First-principles data

PbCsIBr2 (Cmc2_1)
functional: DFT (LDA)
computed E_gap: 2.58 eV

PdIrFe4Ge2 (P-4m2)
functional: PBEsol+DMFT
largest paramagnetic-state d-shell local moment at long times: 2.428 μ_B
max. d-shell μ_inst: 2.666 μ_B

Zr2ScNi3 (Immm)
functional: MACE-MPA-0 (machine-learned potential)
remark: without LO-TO splitting
highest-frequency Γ mode without LO–TO splitting: 224 cm-1

HfW2S5Te (Cm)
functional: HSE06+D3
computed Eg (direct): 0.865 eV

cubic perovskite TiBaO3
functional: DFT (r2SCAN)
enthalpy of formation: -3.40 eV per atom
measured: TiBaO3 (P4mm): formation enthalpy -397.6 kcal/mol (298 K)

AlFe2Ti (P4/mmm), -2.25% biaxial (100) strain at constant perpendicular cell length
functional: DFT (r2SCAN)
lowest zone-center optical phonon frequency (negative if imaginary): 213.8 cm-1

Pb2ZnGe2O7 (P-421m), at 9 GPa
functional: DFT (r2SCAN)
median optical transition energy E_med: 8.052 eV

PdGe (Cmcm)
functional: PET-MAD-S 1.6 (machine-learned potential)
arithmetic mean of the Voigt and Reuss shear moduli: 38.36 GPa
isotropic Young's modulus in the Voigt–Reuss–Hill (VRH) scheme: 103.7 GPa
Hill-averaged Poisson ratio: 0.352
isotropic aggregate VP: 4.377 km/s
vt (polycrystal): 2.092 km/s
θD^el: 272.6 K
measured: PdGe (orthorhombic MnP-type, Pnma): Debye temperature 299 K (ceramic, calorimetric, low-temperature specific heat fit below 6 K)